Computed values

* Pt5NiAu4 in P4/mmm: EAM (force field) (remark: doubtful: it relaxed to a cell whose proportions differ from the given one's by over 8%) G$_H$ 40.02 GPa, Hill-averaged Young's modulus 113.1 GPa, C$_{11}$ 269.2 GPa, C$_{12}$ 177.6 GPa, C$_{13}$ 205.5 GPa, C$_{33}$ 245.7 GPa
* Zn$_2$SSe in I4$_1$/amd, No. 141: PBEsol formation enthalpy -0.5 eV atom⁻¹
* Pu4LuCo3 in I4/mcm: SevenNet-0 (machine-learned potential) (remark: doubtful: it relaxed to a cell whose proportions differ from the given one's by over 8%) formation enthalpy 0.1 eV atom⁻¹
* Mg3Hg2S4Se in I-4m2: revTPSS (remark: doubtful: it includes the strain energy of another functional's geometry) formation enthalpy -0.9 eV atom⁻¹
* wurtzstannite copper zinc germanium sulfide, +1.6% uniaxial strain along [010]: r²SCAN cell parameter a 7.369 angstrom, b-axis lattice constant 6.583 angstrom, c-axis lattice parameter 6.151 angstrom, theoretical density 4.378 g/cm3, mean distance to the closest neighbouring atom 2.268 angstrom, min. Cu–1NN distance 2.279 angstrom; vs lab value: Cu2ZnGeS4 (Pmn21): a = 7.509, b = 6.479, c = 6.192 Å (powder, on the paper's own axes); unstrained Cu2ZnGeS4 (orthorhombic, Pmn21): density 4.37 g/cm³ (experimental density)
* Ag$_4$Bi in C2/m, No. 12, lattice parameters set to Ag$_4$Sn values: PET-MAD-S 1.6 (machine-learned potential) (remark: doubtful) G$_H$ 17.79 GPa, Hill-averaged Young's modulus 50.28 GPa, Poisson's ratio (Voigt–Reuss–Hill average) 0.413, isotropic aggregate V$_P$ 3.251 km/s, transverse sound velocity v$_t$ of the polycrystalline aggregate 1.250 km/s, Θ$_D$ (elastic) 159.1 K
* Cd$_2$SnSiAs$_4$ in C2, No. 5: r²SCAN atomic volume 26 Å³/atom
* CsSnI$_2$Br in Pmmm, No. 47, initial space group P21/m: MACE-MPA-0 (machine-learned potential) energy relative to the Pmmm phase 0.000 meV atom⁻¹
* SrMgS2O8 in R-3: PBEsol+D3(BJ) (remark: doubtful: it includes the strain energy of another functional's geometry) formation enthalpy -2.2 eV atom⁻¹
* Sb$_4$S$_3$ in R$\bar{3}$m, No. 166: r²SCAN+D3(BJ) density of states within about 0.4 eV of the Fermi energy 0.095 states/eV per atom
* BaPt2Ge in P63/mmc: SevenNet-l3i5 (machine-learned potential) formation enthalpy -0.8 eV atom⁻¹
* TiNb$_3$C$_2$P$_2$ in P3m1, No. 156: AM05 formation enthalpy -0.9 eV atom⁻¹
* CoPd$_7$ in I4/mmm, No. 139: PBEsol atomic volume 14 Å³/atom
* Cd4Zn4Se7Te in P3m1: PBEsol formation enthalpy -0.6 eV atom⁻¹
* 6H-SiC in P6$_3$mc, No. 186, under +0.75% shear between [1$\bar{1}$00] and [11$\bar{2}$0]: HSE06 computed E$_g$^dir 4.136 eV, direction-averaged hole mass m$_h$ (harmonic mean) 0.587 mₑ, 50th-percentile optical transition energy 8.900 eV, energy difference ΔE with respect to the unstrained lattice 0.372 meV atom⁻¹, shear stress σ$_s$ 1.547 GPa; vs lab value: unstrained SiC (3C, F-43m): smallest direct gap 6.0 eV (298 K); unstrained SiC (6H, P63mc): hole mass 1 m_e
* C$_5$H$_5$FIN in P2$_1$/m, No. 11: r²SCAN+D3(BJ) formation enthalpy -0.3 eV atom⁻¹
* LaMnNP in P4/nmm, spins ferromagnetic: PBEsol cell parameter a 3.766 angstrom, c-axis lattice parameter 8.177 angstrom, theoretical density 6.839 g/cm3, mean distance to the closest neighbouring atom 2.047 angstrom
* C6H16O14 in P-1, at 8 GPa: rVV10 direction-averaged hole mass m$_h$ (harmonic mean) 2.010 mₑ
* AuSi$_2$ in Pbca, No. 61, under +4.5% shear between [100] and [001]: r²SCAN energy difference ΔE with respect to the unstrained lattice 6.201 meV atom⁻¹, shear stress σ$_s$ 2.506 GPa
* Co$_2$AsO$_6$ in P$\bar{3}$1m, No. 162: LDA density of states within about 0.2 eV of the Fermi energy 0.647 states/eV per atom, spin polarization near E$_F$ -48.02 %, maximum spin magnetic moment on a single atom 0.377 μ_B
* Ti$_5$Te$_8$ in C2/m, No. 12: r²SCAN formation enthalpy -0.9 eV atom⁻¹
* GaBP$_2$ in P3m1, No. 156, (11$\bar{2}$0)-plane biaxial strain: -1.6%: HSE06 computed E$_g$^dir 1.113 eV
* Tl$_2$MnF$_4$ in I4/mmm, No. 139, lattice parameters set to Cs$_2$MnF$_4$ values: r²SCAN magnetic moment 0.7 μB/atom
* A15 Nb$_3$Au, (111)-plane biaxial strain: +3%: r²SCAN computed energy gap 0.0 eV; vs lab value: unstrained Nb3Au (Pm-3n): band gap 0 eV (a metal, no gap)
* MgMoN2 in P63/mmc, +1% uniaxial strain along [11-20]: LDA conduction-band effective mass 0.58 mₑ
* Co$_3$PdPt$_2$ in Amm2, No. 38, lattice parameters set to Co$_3$PdNi$_2$ values: HSE06 computed energy gap 0.0 eV
* NbSn$_3$Se$_8$ in P3m1, No. 156: rev-vdW-DF2 atomic volume 25 Å³/atom
* BaLaPSe in R3m, No. 160: HSE06 atomic volume 32 Å³/atom
* MnCu2Ga in P4/mmm: PBEsol formation enthalpy -0.1 eV atom⁻¹
* BaCoCu$_2$ in R$\bar{3}$m, No. 166: PBEsol+DMFT computed energy gap 0.0 eV
* Cd$_4$SnSiO$_8$ in P3m1, No. 156: HSE06 theoretical density 6.013 g/cm3, mean distance to the closest neighbouring atom 1.932 angstrom, cell parameter a 6.553 angstrom, c-axis lattice parameter 5.380 angstrom, mean radius of the first coordination shell around the cadmium site 2.327 angstrom
* orthorhombic GeS in Pnma: r²SCAN+rVV10 theoretical density 4.125 g/cm3, mean distance to the closest neighbouring atom 2.423 angstrom, cell parameter a 10.59 angstrom, b-axis lattice constant 3.600 angstrom, c-axis lattice parameter 4.421 angstrom, smallest separation between any germanium atom and another atom 2.423 angstrom; vs lab value: density 4.24 g/cm³ (orthorhombic), a = 10.44, b = 3.65, c = 4.3 Å (diffraction, on the paper's own axes)